MACE-MPA-0 (machine-learned potential) run on Be2SnPbPAs3 (P1) finished: shear modulus (Hill average) = 31.41 GPa, Young's modulus (Hill average) = 81.62 GPa, highest zone-centre vibration of the computed cell = 549.1 cm⁻¹, Poisson's ratio (Hill average) = 0.299, longitudinal speed of sound in a polycrystal = 4.446 km/s, transverse speed of sound in a polycrystal = 2.379 km/s
PET-OMat-S (machine-learned potential) run on Sc4AgCu (P4/mmm) finished: shear modulus (Hill average) = 28.68 GPa, Young's modulus (Hill average) = 75.11 GPa, elastic constant C11 = 95.10 GPa, elastic constant C12 = 42.80 GPa, elastic constant C13 = 57.47 GPa, elastic constant C33 = 86.38 GPa
MACE-MPA-0 (machine-learned potential) run on YAgPb2S4 (P2/m) finished: shear modulus (Hill average) = 20.58 GPa, Young's modulus (Hill average) = 55.18 GPa, highest zone-centre vibration of the computed cell = 253.6 cm⁻¹, Poisson's ratio (Hill average) = 0.341, longitudinal speed of sound in a polycrystal = 3.677 km/s, transverse speed of sound in a polycrystal = 1.807 km/s
PBEsol run on Rb4IrO4 (I4/m) (remark: not the ground state) finished: shear modulus (Hill average) = 10.24 GPa, Young's modulus (Hill average) = 27.09 GPa, elastic constant C11 = 38.50 GPa, elastic constant C12 = 11.45 GPa, elastic constant C13 = 18.96 GPa, elastic constant C33 = 64.50 GPa
MACE-MPA-0 (machine-learned potential) run on Ga3NPSb (Cm) finished: shear modulus (Hill average) = 29.74 GPa, Young's modulus (Hill average) = 76.42 GPa, Poisson's ratio (Hill average) = 0.285, Vickers hardness (empirical estimate) = 4.491 GPa, longitudinal speed of sound in a polycrystal = 4.322 km/s, transverse speed of sound in a polycrystal = 2.371 km/s
PET-OMAD-S (machine-learned potential) run on MgIrAgIn (F-43m) finished: shear modulus (Hill average) = 26.90 GPa, Young's modulus (Hill average) = 75.26 GPa, elastic constant C11 = 128.1 GPa, elastic constant C12 = 122.3 GPa, elastic constant C44 = 76.44 GPa, Poisson's ratio (Hill average) = 0.399
PET-OMat-S (machine-learned potential) run on HfIr2Ga (Fmmm) finished: shear modulus (Hill average) = 80.06 GPa, Young's modulus (Hill average) = 213.4 GPa, elastic constant C11 = 272.7 GPa, elastic constant C12 = 192.7 GPa, elastic constant C13 = 170.7 GPa, elastic constant C33 = 304.3 GPa
r²SCAN+D3(BJ) run on Ge3SSe5 (P31m) finished: shear modulus (Hill average) = 23.46 GPa, Young's modulus (Hill average) = 58.60 GPa, elastic constant C11 = 141.6 GPa, elastic constant C12 = 39.46 GPa, elastic constant C13 = 12.56 GPa, elastic constant C33 = 32.34 GPa
Stillinger-Weber (force field) run on HgZnS2 (Pmc2_1) finished: shear modulus (Hill average) = 21.36 GPa, Young's modulus (Hill average) = 58.42 GPa, Poisson's ratio (Hill average) = 0.367, longitudinal speed of sound in a polycrystal = 4.073 km/s, transverse speed of sound in a polycrystal = 1.865 km/s, elastic Debye temperature = 222.3 K
PET-MAD-S 1.6+D3(BJ) (machine-learned potential) run on Ba3WO6 (R-3) finished: shear modulus (Hill average) = 25.43 GPa, Young's modulus (Hill average) = 69.99 GPa, elastic constant C11 = 135.7 GPa, elastic constant C12 = 70.70 GPa, elastic constant C13 = 76.06 GPa, elastic constant C33 = 130.1 GPa
MACE-MPA-0 (machine-learned potential) run on AgSnBi (R-3m) finished: shear modulus (Hill average) = 7.55 GPa, Young's modulus (Hill average) = 20.79 GPa, elastic constant C11 = 35.21 GPa, elastic constant C12 = 26.09 GPa, elastic constant C13 = 23.00 GPa, elastic constant C33 = 40.17 GPa
PET-MAD-S 1.6 (machine-learned potential) run on Li4SiGeS6 (Cm) finished: shear modulus (Hill average) = 16.50 GPa, Young's modulus (Hill average) = 43.43 GPa, highest zone-centre vibration of the computed cell = 583.8 cm⁻¹, Poisson's ratio (Hill average) = 0.316, longitudinal speed of sound in a polycrystal = 5.225 km/s, transverse speed of sound in a polycrystal = 2.709 km/s
SevenNet-l3i5 (machine-learned potential) run on Nb2WCu2Al4 (Cm) finished: shear modulus (Hill average) = 47.46 GPa, Young's modulus (Hill average) = 128.6 GPa, highest zone-centre vibration of the computed cell = 407.4 cm⁻¹, Poisson's ratio (Hill average) = 0.355, longitudinal speed of sound in a polycrystal = 5.396 km/s, transverse speed of sound in a polycrystal = 2.558 km/s
PBEsol run on YScCSe (R3m) finished: shear modulus (Hill average) = 67.43 GPa, Young's modulus (Hill average) = 168.3 GPa, elastic constant C11 = 193.6 GPa, elastic constant C12 = 74.37 GPa, elastic constant C13 = 56.23 GPa, elastic constant C33 = 241.3 GPa
PET-OMAD-S (machine-learned potential) run on Hf4TiZn5 (P4/mmm) finished: shear modulus (Hill average) = 40.12 GPa, Young's modulus (Hill average) = 108.2 GPa, elastic constant C11 = 136.9 GPa, elastic constant C12 = 108.9 GPa, elastic constant C13 = 109.9 GPa, elastic constant C33 = 136.3 GPa
PET-OMat-S (machine-learned potential) run on AuAgSn2 (P2_1/m) finished: shear modulus (Hill average) = 14.52 GPa, Young's modulus (Hill average) = 40.55 GPa, Poisson's ratio (Hill average) = 0.397, longitudinal speed of sound in a polycrystal = 2.923 km/s, transverse speed of sound in a polycrystal = 1.210 km/s, elastic Debye temperature = 143.9 K
AM05 run on Sc2O3 (R-3c) finished: shear modulus (Hill average) = 84.43 GPa, Young's modulus (Hill average) = 219.3 GPa, elastic constant C11 = 324.3 GPa, elastic constant C12 = 157.3 GPa, elastic constant C13 = 113.2 GPa, elastic constant C33 = 247.1 GPa [measured: Sc2O3 (Ia-3): shear modulus 90.52 GPa (sonic resonance), Young's modulus 225 GPa (ceramic)]
PBEsol run on V4Mo2MnFe (Pmm2) finished: shear modulus (Hill average) = 102.8 GPa, Young's modulus (Hill average) = 271.0 GPa, highest zone-centre vibration of the computed cell = 321.9 cm⁻¹, energy of mixing from V2MoMn and V2MoFe in the Pmma structure = -3.745 meV/atom, Poisson's ratio (Hill average) = 0.318, longitudinal speed of sound in a polycrystal = 6.832 km/s
SevenNet-0 (machine-learned potential) run on AlIn2GaP3Sb (Pm) finished: shear modulus (Hill average) = 22.01 GPa, Young's modulus (Hill average) = 58.25 GPa, highest zone-centre vibration of the computed cell = 369.1 cm⁻¹, energy of mixing from In3GaP3Sb and Al3GaP3Sb in the Amm2 structure = 8.167 meV/atom, Poisson's ratio (Hill average) = 0.323, Vickers hardness (empirical estimate) = 3.324 GPa
PET-MAD-S 1.6 (machine-learned potential) run on Au2GeSb (Pmmn) finished: shear modulus (Hill average) = 12.23 GPa, Young's modulus (Hill average) = 35.02 GPa, Poisson's ratio (Hill average) = 0.432, longitudinal speed of sound in a polycrystal = 2.998 km/s, transverse speed of sound in a polycrystal = 1.039 km/s, elastic Debye temperature = 126.4 K
SevenNet-0 (machine-learned potential) run on La2Nb2O5S2 (I4/mmm) finished: shear modulus (Hill average) = 37.59 GPa, Young's modulus (Hill average) = 101.6 GPa, elastic constant C11 = 226.3 GPa, elastic constant C12 = 55.22 GPa, elastic constant C13 = 79.11 GPa, elastic constant C33 = 157.9 GPa
PBEsol run on Fr2NaInF6 (Fm-3m) finished: shear modulus (Hill average) = 17.91 GPa, Young's modulus (Hill average) = 46.16 GPa, elastic constant C11 = 54.47 GPa, elastic constant C12 = 27.31 GPa, elastic constant C44 = 21.56 GPa
MACE-MPA-0 (machine-learned potential) run on Co4Cu3PtNi6 (P1) finished: shear modulus (Hill average) = 86.43 GPa, Young's modulus (Hill average) = 224.4 GPa, highest zone-centre vibration of the computed cell = 257.2 cm⁻¹, energy of mixing from Co2Pt2Ni3 and Co2Cu2Ni3 in the C2/m structure = -1.397 meV/atom, Poisson's ratio (Hill average) = 0.298, longitudinal speed of sound in a polycrystal = 5.495 km/s
PET-OMAD-S (machine-learned potential) run on Ga8Al4AsPSb10 (Cm) finished: shear modulus (Hill average) = 27.98 GPa, Young's modulus (Hill average) = 71.14 GPa, highest zone-centre vibration of the computed cell = 336.5 cm⁻¹, energy of mixing from Ga4Al2AsSb5 and Ga4Al2PSb5 in the P3m1 structure = -0.530 meV/atom, Poisson's ratio (Hill average) = 0.272, Vickers hardness (empirical estimate) = 4.224 GPa
PET-MAD-S 1.6 (machine-learned potential) run on Al5PSb2As2 (Cm) finished: shear modulus (Hill average) = 35.54 GPa, Young's modulus (Hill average) = 89.34 GPa, highest zone-centre vibration of the computed cell = 407.0 cm⁻¹, energy of mixing from Al5PAs4 and Al5PSb4 in the Imm2 structure = 22.27 meV/atom, Poisson's ratio (Hill average) = 0.257, Vickers hardness (empirical estimate) = 5.366 GPa
PET-OMat-S (machine-learned potential) run on Ni7Si3 (C2/m) finished: shear modulus (Hill average) = 72.96 GPa, Young's modulus (Hill average) = 195.1 GPa, Poisson's ratio (Hill average) = 0.337, longitudinal speed of sound in a polycrystal = 6.271 km/s, transverse speed of sound in a polycrystal = 3.111 km/s, elastic Debye temperature = 468.7 K
PET-OMat-S (machine-learned potential) run on Sc7Ge2Te2 (Imm2) finished: shear modulus (Hill average) = 37.28 GPa, Young's modulus (Hill average) = 95.26 GPa, Poisson's ratio (Hill average) = 0.277, longitudinal speed of sound in a polycrystal = 5.035 km/s, transverse speed of sound in a polycrystal = 2.794 km/s, elastic Debye temperature = 327.7 K
PET-MAD-S 1.6 (machine-learned potential) run on SrPdGa2 (R-3m) finished: shear modulus (Hill average) = 21.84 GPa, Young's modulus (Hill average) = 58.51 GPa, elastic constant C11 = 116.7 GPa, elastic constant C12 = 61.71 GPa, elastic constant C13 = 31.51 GPa, elastic constant C33 = 82.98 GPa
EAM (force field) run on CoPt2Pd (P4/mmm) finished: shear modulus (Hill average) = 64.47 GPa, Young's modulus (Hill average) = 178.2 GPa, elastic constant C11 = 365.9 GPa, elastic constant C12 = 188.3 GPa, elastic constant C13 = 225.2 GPa, elastic constant C33 = 273.2 GPa
PET-OMat-S (machine-learned potential) run on Tl5BiSe4 (C2/m) finished: shear modulus (Hill average) = 7.53 GPa, Young's modulus (Hill average) = 18.72 GPa, Poisson's ratio (Hill average) = 0.243, longitudinal speed of sound in a polycrystal = 1.716 km/s, transverse speed of sound in a polycrystal = 1.000 km/s, elastic Debye temperature = 101.8 K
MACE-MPA-0 (machine-learned potential) run on Ni5Co5Cu (Cm) finished: shear modulus (Hill average) = 103.8 GPa, Young's modulus (Hill average) = 266.7 GPa, highest zone-centre vibration of the computed cell = 251.2 cm⁻¹, energy of mixing from Ni5Cu6 and Ni5Co6 in the C2/m structure = 23.07 meV/atom, Poisson's ratio (Hill average) = 0.285, longitudinal speed of sound in a polycrystal = 6.226 km/s
SevenNet-l3i5 (machine-learned potential) run on YCuAs2 (I4/mmm) finished: shear modulus (Hill average) = 40.78 GPa, Young's modulus (Hill average) = 107.2 GPa, elastic constant C11 = 168.9 GPa, elastic constant C12 = 63.63 GPa, elastic constant C13 = 69.23 GPa, elastic constant C33 = 129.1 GPa